According to MACE-MPA-0 (machine-learned potential), EuCaMn4P4 (P2/m) has a lowest q = 0 optical phonon frequency ν_opt (minus sign if imaginary) of 93.45 cm⁻¹. At the GGA-PBEsol level, tetragonal O6Pb2TiZr (P4mm, no. 99) (+1.6% biaxial strain in (001), no Poisson relaxation) shows a strain energy E_s of 6.545 meV atom⁻¹ and a mean biaxial stress (tension positive) of 4.793 GPa. According to PBE+D4, trigonal Te has an elastic modulus C44 of 49.11 GPa, a Poisson's ratio (Voigt–Reuss–Hill average) of 0.237, a polycrystalline P-wave velocity of 3.311 km/s, a transverse sound velocity v_t of the polycrystalline aggregate of 1.944 km/s and an elastic Debye temperature θ_D of 200.8 K. Experimentally, it has a C44 of 31.8 GPa (single crystal), a Poisson's ratio of 0.33 (hexagonal), a longitudinal speed of sound of 2610 m/s, a transverse speed of sound of 1.41 km/s (polycrystal, 98% dense, ultrasonic pulse-echo) and a Debye temperature of 153 K (trigonal). According to PET-OMat-S (machine-learned potential), PdPtNi2 (R-3m) has an elastic modulus C44 of 74.66 GPa, a Poisson's ratio (Voigt–Reuss–Hill average) of 0.318, a polycrystalline P-wave velocity of 4.851 km/s, a transverse sound velocity v_t of the polycrystalline aggregate of 2.507 km/s and an elastic Debye temperature θ_D of 352.1 K. According to rigid-ion Morse (force field), orthorhombic BaO3Ti (Amm2, no. 38) (+0.75% [001] uniaxial strain) (remark: doubtful) has a mean atomic volume of 13 Å^3/atom. When unstrained BaO3Ti (Amm2) is measured, the volume is 12.85 Å³/atom (diffraction). At the GGA-PBE level, rhombohedral MoSe6TaV2 (R3, no. 146) (remark: doubtful) shows an electronic density of states near the Fermi level (within about 0.2 eV) of 0.475 states/eV per atom, a near-E_F spin polarization of 15.99 % and a maximum local spin moment of 1.842 μ_B. According to r2SCAN+D4, zinc-blende GaSb (F-43m, no. 216) has a G_VRH of 31.84 GPa, an E_VRH of 79.85 GPa, an elastic modulus C11 of 85.19 GPa, an elastic modulus C12 of 38.56 GPa and an elastic modulus C44 of 39.22 GPa. When GaSb (F-43m) is measured, the shear modulus is 34.2 GPa (isotropic average of measured elastic constants), the Young's modulus is 76 GPa (sphalerite), the C11 is 88 GPa, the C12 is 40.37 GPa (zincblende, single crystal, 298 K) and the C44 is 43.3 GPa (single crystal, 298 K, adiabatic). According to MACE-MPA-0+D3(BJ) (machine-learned potential), orthorhombic ordered MnSe0.5Te0.5 (C222, no. 21) (remark: doubtful) has a formation energy of -0.2 eV atom⁻¹. At the PET-MAD-S 1.6+D3(BJ) (machine-learned potential) level, Bi2Sb4Se2Te7 (Cm) (+3% biaxial strain in the (100) plane, other dimensions held) shows a strain energy E_s of 10.96 meV atom⁻¹ and a mean biaxial stress (tension positive) of 1.585 GPa. At the GGA-PBEsol level, MgCu2SnS4 (I-4) (+0.75% uniaxial strain along [001]) shows a mean atomic volume of 20 Å^3/atom. At the GGA-PBEsol level, D019 SnTi3 (P63/mmc, no. 194) (at 3 gigapascals) shows a cell parameter a of 5.790 Å, a lattice constant c of 4.666 Å, a density of 6.432 g/cm3, a nearest-neighbor distance averaged over all atoms of 2.859 Å, a minimum distance from Sn to its nearest neighbors of 2.885 Å and a longest center-to-vertex distance in the Sn coordination polyhedron of 2.895 Å. Experiment gives SnTi3 (P63/mmc) at ambient pressure a density of 6 g/cm³. Experiment gives SnTi3 (hexagonal D0_19, P63/mmc) at ambient pressure a = 5.916, c = 4.764 Å (literature value). According to DFT-LDA, Cr3GaP (Pm-3m) (remark: without LO-TO splitting) has a maximum zone-center phonon frequency (no LO-TO splitting) of 656 cm⁻¹. At the GGA-PBEsol level, monoclinic ordered NiGe0.375Si0.625 (Cm, no. 8) shows a mean atomic volume of 12 Å^3/atom. At the RPBE level, rock-salt AgF (Fm-3m) (remark: doubtful) shows an electronic density of states near the Fermi level (within about 0.2 eV) of 0.107 states/eV per atom. At the HSE06@PBE level, tetragonal ordered Ge0.5Si0.5O2 (I-4, no. 82) shows a theoretical minimum direct band gap of 6.430 eV. At the PET-MAD-S 1.6 (machine-learned potential) level, Ag2Li3F5 (I4/mmm) (at 3 GPa) (remark: doubtful: it relaxed to a cell whose proportions differ from the given one's by over 8%) shows a mean atomic volume of 10 Å^3/atom. At the PBE+D3(BJ) level, tetragonal Br6KNa2Sb (P4/m, no. 83) shows a m_h* (harmonic average over directions) of 0.472 m₀. According to GGA-PBEsol, an isolated sheet of Cl3In has a cell parameter a of 6.440 Å, a nearest-neighbor distance averaged over all atoms of 2.529 Å and a distance between the outermost atomic planes of 2.895 Å. According to GGA-PBE, tetragonal Bi4Sb (I4/mmm, no. 139) has a cell parameter a of 3.939 Å, a lattice constant c of 19.84 Å, a density of 10.34 g/cm3 and a nearest-neighbor distance averaged over all atoms of 3.356 Å. As measured, Bi4Sb (R-3m) has a density of 9.227 g/cm³ (285.25 K, specific gravity of Bi-Sb alloy). According to PET-OMat-S (machine-learned potential), orthorhombic Cd3SSe2 (Immm, no. 71) has a formation energy of -0.5 eV atom⁻¹. According to PET-OMat-S (machine-learned potential), rhombohedral AsRh4Sn (R-3m, no. 166) has a mean atomic volume of 17 Å^3/atom. At the GGA-PBEsol level, trigonal Ag2MnN2 (P-3m1, no. 164) shows a formation energy of 0.3 eV atom⁻¹. At the PET-OMat-S (machine-learned potential) level, triclinic ordered Sn0.5Si0.5C4 (P1, no. 1) (P1 atomic arrangement with 60% mixed pairs) shows a formation energy of 0.8 eV atom⁻¹. According to HSE, trigonal CdHgSSe (P3m1, no. 156) (+0.8% [0001] uniaxial strain) has a theoretical minimum direct band gap of 0.494 eV.